Computed values

| compound | symmetry | system | observed | theory | remark | result |
|---|---|---|---|---|---|---|
| Ga6P3As2Sb | Cm, No. 8 | neutral Ga vacancy (V_Ga) (site 1 of 6), 36-atom supercell | - | PBEsol | - | theoretical largest E_g near the Fermi energy 0.468 eV; theoretical gap between the highest occupied and lowest unoccupied levels 0.000 eV |
| Sc3NiGa3Si2 | P31m, No. 157 | neutral Ga vacancy (V_Ga), 27-atom cell, chemical potentials of the pure elements | - | TM | doubtful: it includes the strain energy of another functional's geometry | formation enthalpy 1.83 eV |
| Ti10B5CSi4 | Pm, No. 6 | - | - | rMS-RPBEl | doubtful: it includes the strain energy of another functional's geometry | mixing enthalpy with respect to R-3m Ti5C3Si2 and R-3m Ti5B3Si2 -1.096 meV per atom |
| CaY2ZrAs4 | P2/m | Ba substituting for Ca, 1 in 4 | - | r2SCAN | - | a 7.042 Å; lattice parameter b 4.084 Å; lattice parameter c 7.147 Å; doped-site bond distance d_avg, averaged over the 6 nearest neighbours 3.030 Å; volume change per atom 2.405 % |
| tetragonal copper cadmium germanium selenide | - | Cu-site Ta (Ta_Cu), substituted fraction x = 1/8 | undoped Cu2CdGeSe4 (I-42m): band gap 1.29 eV (300 K) | HSE06 | - | theoretical largest E_g near the Fermi energy 0.324 eV; theoretical gap between the highest occupied and lowest unoccupied levels 0.000 eV |
| ordered PtGe0.5Si0.5(010) slab | Pmc2_1, No. 26 | d_slab = 12.0 Å | - | HSE06 | - | theoretical bandgap energy 0.00 eV |
| LuCuSi(11-20) slab | P6_3/mmc, No. 194 | d_slab = 4.1 Å | - | optB88-vdW | - | ionization energy 4.26 eV |
| SrRuPb2O6 | P2_1/c, No. 14 | - | - | PBEsol | without LO-TO splitting | top zone-centre optical mode 642 cm^-1 |